With r2SCAN+rVV10, we obtain for BaPtTe (Cmcm) a cell volume per atom of 28.6 Å³/atom.

With r2SCAN meta-GGA, we obtain for the (010) face of NiCoRu$_2$Ge$_4$ (#8) (9.3 Å film) an average DOS within approximately ±0.2 eV of the Fermi level of 0.511 states/eV per atom.

Calculations on the (110) face of RhMo$_2$Ti$_2$ (#139) (4.4 Å film) with HSE06 hybrid DFT yield a work function Φ of 4.24 eV.

With DFT (PBEsol), we obtain for In$_\text{Si}$ in zinc metasilicate (#62) (25% In) (remark: doubtful: the moment doesn't fit the electron count, so bands are partly filled on this k-mesh) a net spin magnetisation per cell of 0.864 μB and a highest spin magnetic moment among all atomic sites of 0.178 μB.

With r2SCAN+D3(BJ), we obtain for Sb$_\text{S}$ (site 5 of 10) in Mo$_2$NbTa$_2$S$_{10}$ (#1) (1 in 20) an average DOS within approximately ±0.4 eV of the Fermi level of 0.391 states/eV per atom.

With HSE06 hybrid DFT, we obtain for hafnium germanate (#141) a cell volume per atom of 11.6 Å³/atom. Experiment gives HfGeO4 (I41/a) a volume of 10.34 Å³/atom (diffraction).

Calculations on YLa$_3$Ba$_3$O$_9$ (#146) with DFT (PBEsol) yield a cell volume per atom of 18.7 Å³/atom.

Calculations on Zn$_\text{As}$ in PdLaAs (#194) (1 in 8) with r2SCAN meta-GGA yield a lattice constant a of 4.414 Å, a cell length c of 7.993 Å, an average bond length at the dopant site (3 nearest neighbors) of 2.541 Å and a lattice volume change on a per-atom basis of 0.221 %.